First-principles data

rhombohedral Al$_6$ScInN$_8$ [R-3m], -1% biaxial strain in the (0001) plane
functional: PET-OMAD-S+D3(BJ) (machine-learned potential)
total energy per atom referenced to zero strain: 3.442 meV atom⁻¹
average in-plane stress (tensile positive): -6.264 GPa

trigonal Si$_6$CGe$_5$ [P3m1], -3% biaxial strain in the (0001) plane
functional: DFT (PBE)
average DOS within approximately ±0.4 eV of the Fermi level: 0.105 states/eV per atom

trigonal WSTe [P-3m1], P-3m1 order with 10% unlike pairs
functional: SevenNet-l3i5+D3(BJ) (machine-learned potential)
atomic volume: 20.9 Å^3/atom

Mo2NbGe6 [C222]
functional: DFT (PBE)
enthalpy of formation: -0.18 eV atom⁻¹

tetragonal Mg$_2$SnSiN$_4$ [I-4]
functional: GW (G0W0 from PBE)
theoretical energy band gap: 3.62 eV

tetragonal ordered Pt$_3$Sb$_{0.5}$As$_{0.5}$ [I4mm]
functional: DFT-LDA
remark: doubtful
average DOS within approximately ±0.2 eV of the Fermi level: 0.387 states/eV per atom

orthorhombic Zn$_3$Al$_2$Ge$_3$N$_8$ [Cmm2], +0.75% biaxial strain in the (001) plane
functional: DFT (PBEsol)
theoretical energy band gap: 0.00 eV

hexagonal-diamond Ge, +1% uniaxial strain along [11-20]
functional: DFT (PBE)
length of lattice vector a: 4.061 Å
lattice constant c: 6.679 Å
mass per unit volume: 5.029 g/cm^3
average nearest-neighbor distance ⟨d$_{NN}$⟩: 2.491 Å
shortest Ge–X distance (X in the first shell): 2.491 Å
maximum distance from Ge to its first-shell neighbors: 2.506 Å
measured: Ge (P63/mmc): a = 3.986, c = 6.577 Å (nanostructure, synchrotron X-ray diffraction); unstrained Ge (diamond, Fd-3m): density = 5.36 g/cm³ (293 K)

monoclinic FeCoSb$_4$ [P2/m]
functional: PET-OMat-S (machine-learned potential)
atomic volume: 20.4 Å^3/atom

YNbO4 [P21], +1.5% uniaxial strain along [001]
functional: DFT (PBEsol)
electron effective mass m*: 1.71 mₑ

tetragonal Zr$_2$Ni [I4/mcm], +2.4% biaxial strain in the (001) plane, other dimensions held
functional: PET-OMat-S (machine-learned potential)
total energy per atom referenced to zero strain: 17.00 meV atom⁻¹
average in-plane stress (tensile positive): 5.926 GPa

SrCaO2 [R-3m], +2.4% uniaxial strain along [0001], other dimensions held
functional: rigid-ion Morse (force field)
total energy per atom referenced to zero strain: 3.889 meV atom⁻¹
longitudinal stress in uniaxial tension (+) or compression (−): 3.411 GPa

Nb2O5 [Pmmn], -3% biaxial strain in the (010) plane, other dimensions held
functional: DFT (PBEsol)
total energy per atom referenced to zero strain: 33.86 meV atom⁻¹
average in-plane stress (tensile positive): -13.86 GPa

monoclinic Ge$_8$S$_3$Se$_2$Te$_3$ [C2/m]
functional: HSE06@PBE
theoretical energy band gap: 0.48 eV

trigonal Pb$_4$SiC$_3$ [P3m1]
functional: rev-vdW-DF2
average DOS within approximately ±0.2 eV of the Fermi level: 0.312 states/eV per atom

VTiSi2 [P21/m]
functional: MACE-MPA-0 (machine-learned potential)
arithmetic mean of the Voigt and Reuss shear moduli: 95.61 GPa
VRH Young's modulus: 236.4 GPa